cesium platinide (#194) / optB88-vdW / average volume per atom: 38.9 Å^3/atom
CuTiO2 (#160) / LAK / D(E) averaged from about 0.2 eV below to about 0.2 eV above EF: 0.492 states/eV per atom / Fermi velocity averaged over the Fermi surface: 3.023 10⁵ m/s
Sr2HfTiO6 (#83), -1.5% biaxial strain in the (001) plane / MACE-MPA-0 (machine-learned potential) / average volume per atom: 12.8 Å^3/atom
FePtPd2 (#225), at 4 GPa / WC / net spin moment: 0.95 μ_B/atom
titanium aluminide (#187) / DFT (PBEsol) / lowest zone-center optical phonon frequency (negative if imaginary): 183.0 cm⁻¹
TiWO5 (#31), +0.5% biaxial strain in the (010) plane / DFT (PBE) / average volume per atom: 13.5 Å^3/atom
silica (#181), +1.6% biaxial strain in the (0001) plane / PBE+D3 / calculated min. direct gap: 5.870 eV; vs expt.: unstrained SiO2 (P42/mnm): optical gap = 8.75 eV (single crystal, 290 K, optical absorption threshold)
K3TaNb2O9 (#38), +4.5% biaxial strain in the (100) plane, other dimensions held / PBE0@PBE / calculated band gap Eg: 5.13 eV